DFT results

IrF3 in R-3c, rhombohedral / PBE / calculated band gap: 0.99 eV
Na3KCl4 in Pm-3m, cubic / PBEsol / bulk modulus: 23 GPa
alpha-Ca, +2% biaxial strain in the (111) plane, other dimensions held / AM05 / calculated band gap: 0.00 eV; vs measured: unstrained Ca (fcc, Fm-3m): band gap = 0 eV (a metal, no gap)
Li3CsF4 in Pm-3m, cubic / PBEsol (remark: doubtful: the cell and its end members may not have kept one structure) / energy of mixing from LiF and CsF in the Fm-3m structure: 589.8 meV/atom
zinc-blende CdS / AM05 / volume: 25.1 Å³/atom; vs measured: volume = 24.81 Å³/atom (diffraction)
Y2AlN3 in P-3m1 / PBE+rVV10L / volume: 12.5 Å³/atom
Ti2HfC2N in P-3m1, trigonal / PBEsol / phonon-limited resistivity at 300 K: 14.8 μΩ cm
AlIn3P4 in P-4m2, tetragonal / r²SCAN / energy of formation: -0.45 eV/atom
Al4PN3 in P-43m, cubic / PBEsol / calculated band gap: 0.00 eV
stishovite (SiO2) in P42/mnm, -3.6% uniaxial strain along [110] / HSE06@PBE / calculated band gap: 7.77 eV; vs measured: unstrained SiO2 (P42/mnm): optical gap = 8.75 eV (single crystal, 290 K, optical absorption threshold)
CdZnS2 in P-4m2, -1.2% biaxial strain in the (001) plane / PBEsol / lowest optical phonon at the zone centre (negative if imaginary): 65.50 cm⁻¹
PtNa2H4 in I4/mmm, tetragonal, -1% biaxial strain in the (001) plane / r²SCAN / volume: 12.6 Å³/atom; vs measured: unstrained PtNa2H4 (I4/mmm): volume = 13.49 Å³/atom (diffraction)
GaSb-I, -1% biaxial strain in the (001) plane / PBEsol (remark: without LO-TO splitting) / top optical phonon: 224 cm-1; vs measured: GaSb (F-43m): highest zone-centre phonon = 226 cm⁻¹ (by Raman scattering, on a bulk sample)
TaAlCN in P3m1, trigonal / r²SCAN / density: 7.770 g/cm³ / mean distance to the nearest neighbour: 1.990 Å / lattice constant a: 3.233 Å / lattice constant c: 5.522 Å / mean distance from the Ta site to its 4 nearest neighbours: 2.058 Å
B27-TiB / r²SCAN / calculated band gap: 0.00 eV; vs measured: band gap = 0 eV (a metal, no gap)
zinc-blende AlP in F-43m, +2% uniaxial strain along [111], other dimensions held / PBEsol / calculated smallest direct gap: 2.875 eV; vs measured: unstrained AlP (zincblende, F-43m): smallest direct gap = 3.62 eV (298 K)
Cd3ZnSe4 in P-43m, cubic / PBEsol / shear modulus (Hill average): 18.07 GPa / Young's modulus (Hill average): 48.89 GPa / highest zone-centre vibration of the computed cell: 197.7 cm⁻¹ / energy of mixing from ZnSe and CdSe in the F-43m structure: 8.044 meV/atom / Poisson's ratio (Hill average): 0.353 / longitudinal speed of sound in a polycrystal: 3.771 km/s
WTiC in R3m / PBEsol (remark: without LO-TO splitting) / top optical phonon: 703 cm-1
B2NAs in P-4m2, -2% biaxial strain in the (001) plane / PBEsol / elastic Debye temperature: 948.2 K
Ga2Zn3 in R-3m, rhombohedral / MACE-MPA-0 (machine-learned potential) / lowest optical phonon at the zone centre (negative if imaginary): 55.58 cm⁻¹
fcc Pb / PBEsol (remark: doubtful) / density of states within about 0.4 eV of the Fermi level: 0.489 states/eV per atom
InAl2PAs2 in P3m1 / GFN1-xTB (tight binding) / volume: 23.1 Å³/atom
LiRb3I4 in Pm-3m, cubic / PET-OMAD-S (machine-learned potential) / energy of formation: -1.45 eV/atom
Cd2SrAs2 in P-3m1, trigonal, on the lattice of BaCd2As2 / PBEsol / mean distance to the nearest neighbour: 2.843 Å / mean distance from the Sr site to its 6 nearest neighbours: 3.238 Å
AlTi in P-6m2, hexagonal / PBEsol / resistivity from phonons at 300 K (in the basal plane): 41.71 μΩ cm / resistivity from phonons at 300 K (along c): 72.10 μΩ cm / electron-phonon coupling constant λ: 1.187 / electrons' mean free path at 300 K: 2.053 nm; vs measured: AlTi (P4/mmm): resistivity = 31 μΩ cm (295 K)
sudburyite (PdSb) / optB88-vdW / volume: 21.2 Å³/atom; vs measured: volume = 20.10 Å³/atom (diffraction)
NbV2HfN4 in P-6m2, hexagonal / PBEsol / energy of formation: -1.31 eV/atom
ZnMgO2 in P4/mmm, tetragonal, +0.8% biaxial strain in the (110) plane / PET-MAD-S 1.6 (machine-learned potential) / volume: 9.6 Å³/atom
B2 AlPt / PBEsol / bulk modulus: 202 GPa
GaAlP2 in P-4m2 / PBE / hole mass (harmonic mean over directions): 0.280 m_e
1T-PdTe2, +1.2% biaxial strain in the (0001) plane / PBE (remark: without LO-TO splitting) / top optical phonon: 173 cm-1
Nb2TaTi in P4mm, tetragonal / PBEsol (remark: without LO-TO splitting) / top optical phonon: 232 cm-1